DFT results

r2SCAN+rVV10 gives BeSnSb2 in I-42d, #122 a r2SCAN-BTE κl ∥ a at 300 K of 20.99 W/mK, a phonon thermal conductivity along b at 300 K from r²SCAN Boltzmann transport calculations of 20.99 W/mK, a c-axis phonon thermal conductivity κph at T = 300 K (Boltzmann transport equation, r²SCAN meta-GGA) of 18.42 W/mK, a Λ50 at 300 K (phonon BTE, r2SCAN) of 661.3 nm, an average lattice thermal conductivity κL at 300 K without isotope scattering (Boltzmann transport equation, r2SCAN) of 20.69 W/mK and a Γ_4ph/Γ_total of heat-carrying phonons at 300 K (r2SCAN, BTE) of 7.7 %.

r2SCAN+U predicts that BaFe2O4 in Cmc21, #36 has a min ω_opt(Γ) of 68 1/cm.

the bands' velocities (r2SCAN, with PBEsol's spin-orbit correction) predicts that Zr10In3Sb3 in P-62m, #189 has a ħω_p (r²SCAN) of 2.23 eV.

Meep, on r2SCAN gives MgZr8 in I4/mmm a contrast of the reticle's dense line/space pattern of 93.2 % and a mask's best-focus shift between two pitches of 15.4 nm.

r2SCAN+rVV10 gives KErTe2 in R-3m, #166 a density ρ of 5.60 g/cm^3 and an energy relative to the most stable decomposition products of -156 meV atom⁻¹.

r2SCAN gives KLiSn in Cmcm, #63 an average volume per atom of 37.7 Å3/atom.

HSE06 predicts that Ca2Sb2Te5 in P-3m1 has a calculated electronic band gap of 0.94 eV.

r2SCAN predicts that CrThN2 in Pmmn has a density ρ of 9.85 g/cm^3, an energy relative to the most stable decomposition products of 114 meV atom⁻¹, a cohesive energy of the solid of 6.06 eV atom⁻¹ and a density of states at the Fermi level of 0.13 per eV per atom.

r2SCAN+U+rVV10 gives V3MoO6 in R3, #146 a calculated min. direct gap of 0.80 eV.

r2SCAN predicts that KCuZrTe3 in Cmcm, #63 has a G-modulus of 16 GPa and a Young's modulus E of 40 GPa.

the Boltzmann equation for a metal (r2SCAN, scaled by Ziman's formula, with PBEsol's spin-orbit correction) predicts that Ti2MoPb in P4/mmm has a ρph(77 K) from Ziman's resistivity formula of 5.65 μΩ·cm.

r2SCAN+rVV10 predicts that Zr6MnBi2 in P-62m, #189 has a principal plasma energy ratio ħω_p,mid/ħω_p,max of 0.36, a solar-weighted absorptance of a planar surface of 46 %, a visible light transmittance of a film 10 nm thick of 24 %, a LSPR quality factor −ε′/ε″ (λ = 633 nm) of 0.00, a spectral reflectance at 633 nm of 53 % and a 633 nm reflectivity contrast between light polarizations of 3 points.

optB86b-vdW predicts that CdI2-type ZrTe2 has an enthalpy of formation of -0.90 eV atom⁻¹. As measured, ZrTe2 (P-3m1) has a formation enthalpy of -294.1 kJ/mol (powder, 298.15 K, fluorine combustion calorimetry).

r2SCAN+rVV10 predicts that PrB3O6 in C2/c, #15 has a density ρ of 4.38 g/cm^3 and an energy relative to the most stable decomposition products of 10 meV atom⁻¹.

r2SCAN gives LuNiSi2 in Cmcm, #63 a Fermi velocity (RMS average) of 6.62 10⁵ m/s, an unscreened plasma frequency along a of 5.22 eV, an intraband plasma frequency for b-axis polarisation of 4.01 eV and an ωp,c of 5.28 eV.

r2SCAN+rVV10, with independent particles gives In2GaAs3 in I-4m2 (gap: own, wavelength: 193, period: 100, width: 30, height: 150) a refractive index n of the film at 193 nm of 1.25 and an extinction coefficient κ of the film at a wavelength of 193 nm of 2.52.